Simulation summary

When Heusler Ni2VSn in Fm-3m is calculated with HSEsol, the heat of formation is -0.32 eV atom⁻¹.
When rhombohedral TlBiS$_{2}$ (thallium bismuth sulfide) in R-3m is calculated with r2SCAN+D4, the heat of formation is -0.51 eV atom⁻¹.
When scheelite calcium tungsten oxide is calculated with r2SCAN+D4, the heat of formation is -2.91 eV atom⁻¹. When it is measured, the formation enthalpy is -1645.2 kJ/mol (scheelite, 298.15 K).
When rhombohedral NaBO$_{2}$ (sodium metaborate) in R-3c is calculated with MS2, the heat of formation is -2.30 eV atom⁻¹. Measurements on it find a formation enthalpy of -234 kcal/mol, or -2.54 eV/atom (polycrystal, 298 K, solution calorimetry).
We ran B3LYP on orthorhombic GeS2 in Fdd2 (remark: it relaxed far from the starting structure) and found that its heat of formation is -0.38 eV atom⁻¹. Measurements on GeS2 (P21/c) find a formation enthalpy of -125 kJ/mol (at 298 K, by fluorine bomb calorimetry).
We ran LAK on rock-salt silver(I) chloride in Fm-3m and found that its heat of formation is -0.90 eV atom⁻¹. Experimentally, AgCl (Fm-3m) has a formation enthalpy of -127.1 kJ/mol (chlorargyrite, 298.15 K).
When cubic HoPt$_{3}$ in Pm-3m is calculated with HSE06, corrected for spin-orbit coupling, the heat of formation is -1.12 eV atom⁻¹.
We ran BLYP on stannite copper cadmium tin selenide and found that its heat of formation is -0.41 eV atom⁻¹.